First-principles data

| crystal | space group | system | method | remark | ω_max(Γ) [cm^-1] | experiment |
|---|---|---|---|---|---|---|
| IrCu5 | P4/mmm, #123 | - | PBEsol | without LO-TO splitting | 257 | - |
| Au2CuSn | Fm-3m, #225 | at 4 gigapascals | PET-OMat-S (machine-learned potential) | without LO-TO splitting | 127 | - |
| TiPd2O6 | P-31m, #162 | - | vdW-DF | without LO-TO splitting | 643 | - |
| Pt3Co5Pd2 | P3m1, #156 | - | PET-OMat-S (machine-learned potential) | without LO-TO splitting | 280 | - |
| Y5SiSe4 | I4/m, #87 | - | MACE-MPA-0 (machine-learned potential) | without LO-TO splitting | 308 | - |
| Cu2TiTe3 | P21/m, #11 | - | rVV10 | without LO-TO splitting | 257 | - |
| In3PtAu2 | P4/mmm, #123 | - | r2SCAN | without LO-TO splitting | 174 | - |
| ZrHf2TaSi4 | Pmmm, #47 | - | PET-OMAD-S (machine-learned potential) | without LO-TO splitting | 367 | - |
| C12H12CrO6 | R3 | at 1 GPa | HSE06+D3(BJ) | without LO-TO splitting | 3375 | - |
| Ba5Mg | C2/m | - | HISS | without LO-TO splitting | 152 | - |
| MnCoPtAl | F-43m, #216 | - | PBEsol | without LO-TO splitting | 310 | - |
| Fe3Ir2PdNi6 | Pmm2 | - | MACE-MPA-0 (machine-learned potential) | without LO-TO splitting | 250 | - |
| Hf3Mn2Ag | P4/mmm, #123 | - | HSEsol | without LO-TO splitting | 279 | - |
| In4GaP4Sb | R3m, #160 | - | PET-MAD-S 1.6 (machine-learned potential) | without LO-TO splitting | 356 | - |
| V2Cr4C3N3 | P3m1, #156 | - | PBEsol | without LO-TO splitting | 779 | - |
| RhAl3 | P63/mmc, #194 | - | LDA | without LO-TO splitting | 392 | - |
| WRu8 | I4/mmm, #139 | - | r2SCAN | without LO-TO splitting | 226 | - |
| HfPdAgAl | F-43m, #216 | - | HISS | without LO-TO splitting | 228 | - |
| Zn2InP2 | I4/mmm, #139 | - | LDA | without LO-TO splitting | 281 | - |
| SiGe | P-6m2, #187 | biaxial ε_∥ = +1.5%, (10-10) plane | r2SCAN | without LO-TO splitting | 452 | Si0.5Ge0.5 (diamond-type random alloy, Fd-3m): highest zone-centre phonon 490 cm⁻¹ (film, 300 K, Raman scattering) |
| Sr2Mg2SiGa | P21/m, #11 | - | PET-OMAD-S (machine-learned potential) | without LO-TO splitting | 261 | - |
| Y4Pd2ZnGa | R-3m | - | PET-OMat-S (machine-learned potential) | without LO-TO splitting | 160 | - |
| YbRuS3 | Pnma, #62 | - | PBEsol | without LO-TO splitting | 389 | - |
| La2CrIr3P4 | P-4m2, #115 | - | MACE-MPA-0 (machine-learned potential) | without LO-TO splitting | 240 | - |